Calculated properties

r²SCAN predicts that WVNb$_{2}$ (Fm$\bar{3}$m, cubic) has a mean atomic volume of 16.3 A^3/atom.
r²SCAN gives the AgSbTe$_{2}$(010) surface (C2/m, monoclinic) (slab thickness = 4.3 Å) an ionization energy of 4.43 eV.
PBEsol predicts that the Cd$_{3}$Mg$_{2}$STe$_{4}$(11$\bar{2}$0) surface (R3m, rhombohedral) (slab thickness = 8.9 Å) has a surface energy σ of 0.27 J/m².
PBEsol predicts that Ga replacing Sb ($\mathrm{Ga_{Sb}}$) in Cu$_{2}$Pd$_{5}$Sb (Fmmm, orthorhombic) (substituted fraction x = 1/4) has a DOS within ~0.4 eV of E$_{F}$ of 0.558 states/eV per atom.
PET-OMat-S (machine-learned potential) predicts that the (100) surface of HfTi4MoN6 (C2/m) (9.1 Å film) has a surface energy σ of 2.33 J/m².
r²SCAN gives the InZnRbAs$_{2}$(100) surface (C2/m, monoclinic) (slab thickness = 13.5 Å) an E$_{vac}$ − E$_{CBM}$ of 3.21 eV.
TM predicts that Co replacing Ni ($\mathrm{Co_{Ni}}$) in GaNi$_{2}$Sc$_{3}$ (P4/mmm, tetragonal) (substituted fraction x = 1/8) (remark: doubtful: it includes the strain energy of another functional's geometry) has a substitution energy E$_{sub}$ of 0.28 eV.
r²SCAN predicts that ordered Cd$_{0.25}$Zn$_{0.75}$Se (Cm, monoclinic) has a lattice parameter a of 15.16 Å, a lattice constant b of 4.072 Å and a c lattice constant of 7.082 Å.
LDA predicts that a neutral Se vacancy (site 3 of 4) in NaTi5Se8 (C2/m) (28-atom cell, from the pure elements) (remark: doubtful: it includes the strain energy of another functional's geometry) has an E$_{f}$ of 3.80 eV.
r²SCAN predicts that SnNiCoSb (Pmma, orthorhombic) has a density ρ of 8.843 g/cm^3, a mean nearest-neighbour (NN) spacing of 2.554 Å, a lattice parameter a of 5.133 Å, a lattice constant b of 3.884 Å, a c lattice constant of 6.745 Å and an average bond length from Sn to its 6 closest atoms of 2.586 Å.
PBEsol+SOC predicts that N replacing S ($\mathrm{N_{S}}$) in GdKS$_{2}$ (R$\bar{3}$m, rhombohedral) (with 12.5% nitrogen) (remark: doubtful) has a net μ$_{spin}$ per cell of 26.83 μB, a largest on-site spin moment of 6.732 μB and a magnitude of the largest atomic orbital magnetic moment of 0.027 μB.
N12 gives Cu replacing Ru ($\mathrm{Cu_{Ru}}$) (site 4 of 10) in CoRu$_{5}$Mo (P3m1, trigonal) (with 10% copper) (remark: doubtful: the cells may be in different spin or electronic states, so their differences needn't come from the stated change) a DOS within ~0.4 eV of E$_{F}$ of 1.049 states/eV per atom, a spin polarization around the Fermi energy of 0.34 %, a net μ$_{spin}$ per cell of 0.618 μB and a largest on-site spin moment of 0.844 μB.
r²SCAN predicts that the Cu$_{3}$Zr$_{4}$(110) surface (I4/mmm, tetragonal) (slab thickness = 11.4 Å) has a mean nearest-neighbour (NN) spacing of 2.698 Å, a geometric slab thickness excluding atomic radii of 9.074 Å and a closest atom–atom distance of 2.563 Å.
TPSS gives delta-SnAu (P6$_{3}$/mmc, hexagonal) a DOS within ~0.4 eV of E$_{F}$ of 0.345 states/eV per atom.
HSEsol gives the neutral Pt vacancy ($\mathrm{V_{Pt}}$) in NiPtZr$_{2}$Ge$_{4}$ (Pm, monoclinic) (32 atoms/cell) (remark: doubtful: the cell, or its vacuum, may be too small for this result) a DOS within ~0.4 eV of E$_{F}$ of 0.438 states/eV per atom.
HSE06 predicts that the (010) surface of Cs2PbZn2S4 (C2/m) (4.0 Å film) has a calculated bandgap energy of 3.01 eV.
HSE06 predicts that Bi$_{2}$Mn$_{2}$Ba (I4/mmm, tetragonal) (remark: not the ground state) has a DOS within ~0.2 eV of E$_{F}$ of 0.307 states/eV per atom, a spin polarization around the Fermi energy of -17.18 % and a largest on-site spin moment of 4.511 μB. In the lab, it shows an ordered moment of 3.83 μB (ThCr2Si2-type, single crystal, for Mn, 4 K, single-crystal neutron diffraction).
r2SCAN+SOC gives the (100) surface of TiSiNbGe3 (C2) (8.6 Å film) (remark: doubtful: it includes the strain energy of another functional's geometry) a surface energy σ of 1.57 J/m².
HSE06 predicts that SnGeO$_{3}$ (R$\bar{3}$, rhombohedral) has a photon energy at which the absorption coefficient reaches 10 μm⁻¹ of 3.985 eV, a R(589 nm) of 12.46 %, a real refractive index (589 nm) of 2.091, an imaginary part of the refractive index at 589 nm of 0.000, a real refractive index (193 nm) of 1.874 and an imaginary part of the refractive index at 193 nm of 0.829.
PBEsol gives Nb substituting for Ag in hcp Ag (P63/mmc) (2.78% Nb) a DOS within ~0.4 eV of E$_{F}$ of 0.387 states/eV per atom.
PET-OMat-S (machine-learned potential) gives Hf replacing Ti ($\mathrm{Hf_{Ti}}$) (3-fold site) in WTi$_{2}$C$_{2}$ (R3m, rhombohedral) (substituted fraction x = 1/14) a substitution energy E$_{sub}$ of 0.18 eV.
r²SCAN predicts that the PdPt$_{5}$(110) surface (P4/mmm, tetragonal) (slab thickness = 5.9 Å) has a surface energy σ of 2.01 J/m².
LDA predicts that Cl replacing S ($\mathrm{Cl_{S}}$) (5-fold site) in Ba$_{2}$SiO$_{2}$S$_{2}$ (P2$_{1}$/m, monoclinic) (substituted fraction x = 1/8) (remark: doubtful: it includes the strain energy of another functional's geometry) has a substitution energy E$_{sub}$ of 0.97 eV.
HSE06 gives the (010) surface of Pb4SnSTe4 (Cm) (6.9 Å film) a calculated lowest direct bandgap of 0.628 eV.